Cu3Ba2O4Cl2 [I4/mmm, #139] was studied in r²SCAN+U, where its average volume per atom equals 19.4 Å3/atom. When Cu3Ba2O4Cl2 (I4/mmm) is measured, the volume is 19.10 Å³/atom (diffraction).
AlB2-type MnB2 [P6/mmm] was studied in BLYP, where its average volume per atom equals 8.0 Å3/atom. In experiments on MnB2 (P6/mmm), the volume is 7.92 Å³/atom (diffraction).
uranium trisilicide (USi3) [Pm-3m, #221] was studied in AM05, where its average volume per atom equals 15.6 Å3/atom. When USi3 (Pm-3m) is measured, the volume is 16.36 Å³/atom (diffraction).
Within vdW-DF-cx, orthorhombic platinum monogermanide is found to have an average volume per atom of 16.3 Å3/atom. Measurements on it find a volume of 16.14 Å³/atom (diffraction).
Within r²SCAN0, β-MnS [F-43m] is found to have an average volume per atom of 22.3 Å3/atom. Measurements on MnS (F-43m) find a volume of 21.95 Å³/atom (diffraction).
Within PET-OMat (a learned potential that was trained on PBE), at its own relaxed structure and not DFT's, D03 trimanganese silicide is found to have an average volume per atom of 11.1 Å3/atom. Experiment gives it a volume of 11.71 Å³/atom (diffraction).
Mn2Mo3O8 [P63mc] was studied in LAK, where its average volume per atom equals 11.7 Å3/atom. In the lab, Mn2Mo3O8 (P63mc) shows a volume of 11.48 Å³/atom (293 K, diffraction).
heptachromium tricarbide (Cr7C3) [Pnma, #62] was studied in r²SCAN+rVV10, where its average volume per atom equals 9.2 Å3/atom. Experimentally, it has a volume of 9.63 Å³/atom (diffraction).
Within rVV10, CsCl-type RuHf is found to have an average volume per atom of 17.4 Å3/atom. Experimentally, RuHf (Pm-3m) has a volume of 16.77 Å³/atom (diffraction).
Within PET-OMATPES (a learned potential that was trained on r²SCAN), at its own relaxed structure and not DFT's, chromium(II) fluoride (CrF2) [P21/c, #14] is found to have an average volume per atom of 13.0 Å3/atom. Experiment gives it a volume of 12.96 Å³/atom (diffraction).
1T-titanium diselenide was studied in r²SCANh, where its average volume per atom equals 23.2 Å3/atom. In experiments on TiSe2 (P-3m1), the volume is 21.80 Å³/atom (diffraction).
double perovskite strontium yttrium tantalate was studied in DFT-PBE, where its average volume per atom equals 14.4 Å3/atom. In experiments on Sr2YTaO6 (P21/c), the volume is 14.04 Å³/atom (293 K, diffraction).